Mo3 Re1 S6 Se2 (No. 156), (0001) biaxial strain, ε = +4.5% by rev-vdW-DF2 => energy relative to the unstrained cell 42.70 meV/atom, mean in-plane stress, positive in tension 7.573 GPa
Co3 Pd1 (No. 47) by GGA-PBE => density of states within about 0.2 eV of the Fermi level 0.995 states/eV per atom, mean Fermi velocity 2.999 10⁵ m/s, spin polarisation near the Fermi level -71.94 %, largest spin moment on one atom 1.800 μB
Cu2 Ga1 O4 Sc1 (No. 12) by WC (remark: doubtful) => hole mass (harmonic mean over directions) 4.081 m_e
Cd3S2Se (P3m1) by mBJ => calculated smallest direct gap 2.198 eV
Ce1 Pt1 Si2 (No. 63), (100) biaxial strain, ε = -0.5% by GGA-PBE => longest distance from Si to its first shell of neighbours 2.439 Å, strain normal to the (100) plane 0.465 %
wurtzite zinc telluride (No. 186) by r2SCAN+D3(BJ) => calculated band gap 1.99 eV [experiment: ZnTe (P63mc): band gap = 2.3 eV (nanostructure, micro-photoluminescence of single nanowires at room temperature)]
In2GaP3 (P3m1) by GGA-PBEsol => electron effective mass 0.07 m_e
SiGe (P-6m2) by Tersoff (force field) => bulk modulus 86 GPa
CuRuCoNi (F-43m) by PBE+rVV10L => formation energy 0.28 eV/atom
Al8 Cu2 Ni1 Ti1 (No. 89), (110) biaxial strain, ε = +2.4% by SevenNet-l3i5 (machine-learned potential) => volume 15.8 Å³/atom
GaAl2AsSb2 (P3m1) by GGA-PBEsol => volume 26.8 Å³/atom
As2 Ni2 Sr1 (No. 139), (001) biaxial strain, ε = -2.4% by GGA-PBE => lattice constant a 4.058 Å, lattice constant c 11.12 Å, density 6.434 g/cm³, mean distance to the nearest neighbour 2.545 Å, shortest distance from Ni to its first shell of neighbours 2.363 Å, longest distance from Ni to its first shell of neighbours 2.363 Å [experiment: unstrained As2 Ni2 Sr1 (ThCr2Si2-type tetragonal, I4/mmm): a = 4.137, c = 10.188 Å (single crystal, 124 K, single-crystal x-ray diffraction)]
ordered PtS₁.₂₅Se₀.₇₅ (No. 6) by GGA-PBE => calculated band gap 0.00 eV
Al1 Cu1 (No. 187) by GGA-PBE => density 5.477 g/cm³, mean distance to the nearest neighbour 2.598 Å, lattice constant a 2.787 Å, lattice constant c 4.079 Å, mean distance from the Cu site to its 12 nearest neighbours 2.693 Å [experiment: Al1 Cu1 (body-centered orthorhombic): density = 5.13 g/cm³]
Li6SbBi (R-3m) by RPBE => calculated band gap 0.52 eV
germanium monosulfide (No. 160) by optB88-vdW (remark: without LO-TO splitting) => highest zone-center phonon 220 cm-1